DFT results

Crystal & Space group & System & expt. & Theory & Remark & Result \\
\hline
FePt2TaO8 & Immm & - & - & r²SCAN+U & - & shear modulus 92 GPa; Young's modulus 246 GPa \\
YW4C4 & I4/m & (100) surface & - & r2SCAN & - & surface energy 2.30 J/m² \\
GeS & R-3m & wavelength: 670, thickness: 2500, diameter: 30, bias: 5, gap: HSE06, bands: semilocal, shift: 0.5 & - & a photodiode's simulation (drift-diffusion from r²SCAN+rVV10 and HSE06, with an input set by hand) & with an input set by hand & photodiode bandwidth 4.45 GHz; quantum efficiency at 670 nm 100 %; bandwidth-efficiency product 4.45 GHz; saturation current density 553.5 A/cm² \\
Al$_3$CrZr$_{24}$N$_{32}$ & I4/mmm & - & - & r2SCAN & - & width of the clear window above the lowest plasmon 0.12 eV; width of the hyperbolic range of photon energy 0.00 eV; chroma C* 14; lightness L* 39; redness a* 5; yellowness b* -13 \\
KYHf$_3$CN$_4$(11$\bar{2}$0) slab & R3m & - & - & r2SCAN & - & surface energy 2.19 J/m² \\
Se$_2$O$_5$ & P2$_1$/c & - & - & r²SCAN+D4 & - & lowest optical vibration 23 cm⁻¹; highest vibration at Γ, with the longitudinal shift 1034 cm⁻¹; total width of the hyperbolic ranges 405 cm⁻¹; lowest polar vibration 92 cm⁻¹ \\
ScS & P6$_3$/mmc & - & ScS (Fm-3m): volume 17.23 Å³/atom (diffraction) & r²SCAN+rVV10 & - & volume 17.9 Å³ per atom \\
CoGa & R$\bar{3}$ & - & - & r2SCAN & - & density 8.79 g/cm³; energy above competing phases 25 meV/atom; cohesive energy 3.95 eV/atom; states at Fermi level 0.39 per eV per atom \\
Mg$_3$B$_{17}$N$_{14}$ & P$\bar{6}$m2 & - & - & r2SCAN & - & volume 10.5 Å³ per atom \\
CuAuTe & Pnma & - & - & r2SCAN & - & volume 20.9 Å³ per atom \\
Cs2Hf6O13 & C2/m & temperature: 300 & - & Boltzmann equation in r²SCAN & - & mean lattice thermal conductivity at 300 K by the Boltzmann equation in r2SCAN 4.78 W/(m K); lattice thermal conductivity in r2SCAN at 300 K in the worst direction 2.60 W/(m K); ratio of the lattice thermal conductivity in r2SCAN at 300 K in the best direction to that in the worst 2.7; mean width of the phonons, as a share of their frequency, in r2SCAN at 300 K 1.6 %; share of the lattice thermal conductivity that is tunnelling between modes at 300 K by the Boltzmann equation in r2SCAN 6.14 % \\
Si$_{14}$CP$_{12}$H$_4$ & Cm & - & - & r2SCAN & without LO-TO splitting & highest zone-center phonon frequency 3154 cm⁻¹ \\
(NH$_4$)$_4$NbW$_4$O$_{15}$ & P$\bar{4}$ & - & - & r2SCAN & - & width of the clear window above the lowest plasmon 1.45 eV; width of the hyperbolic range of photon energy 0.00 eV; chroma C* 54; lightness L* 28; redness a* 53; yellowness b* -10 \\
In2SbP & I-42d & - & - & derived from AMSET without the carriers' screening of phonons (r²SCAN's bands fitted to HSE06's, with spin-orbit coupling), and from the phonons' Boltzmann equation (r²SCAN+rVV10) & - & peak figure of merit with electrons at 300 K for the calculated lattice 0.02 \\
Cu2Be9SnTe12 & P-42m & - & - & r2SCAN & - & density 5.33 g/cm³; energy above competing phases 23 meV/atom; cohesive energy 3.39 eV/atom; states at Fermi level 0.01 per eV per atom \\
Co$_4$Cr$_2$O$_9$(01$\bar{1}$2) slab & P321 & - & - & r2SCAN & - & surface energy 1.66 J/m² \\
Cs$_2$GeCl$_2$F$_2$ & Fmm2 & - & - & DD-r²SCANH with spin-orbit coupling & - & excess of the least direct gap over the band gap by DD-r2SCANH 0.07 eV \\
chalcopyrite BeSiAs$_2$ & I$\bar{4}$2d & - & - & r²SCANh & without LO-TO splitting & highest zone-center phonon frequency 561 cm⁻¹ \\
ScB$_2$C$_2$ & P4/mbm & spin-orbit: if heavy & - & r²SCAN with the coupling to phonons & - & Sommerfeld coefficient γ in r2SCAN, with any correction for spin-orbit coupling 3.00 mJ/(mol K²) \\
MoO$_2$F & I4/m & - & - & r²SCAN+U & - & shear modulus 43 GPa; Young's modulus 103 GPa \\
CaMgZn4Al4Ge4 & P-3m1 & - & - & r2SCAN & - & shear modulus 45 GPa; Young's modulus 109 GPa \\
KIr$_3$Te$_8$ & P$\bar{1}$ & - & - & r2SCAN & - & shear modulus 18 GPa; Young's modulus 46 GPa \\
Si$_4$N$_5$ & C2/m & - & - & HSE06 & - & calculated least direct gap 4.73 eV \\
Ba$_2$IrH$_5$ & P4/nmm & - & - & HSE06 & - & calculated least direct gap 0.79 eV \\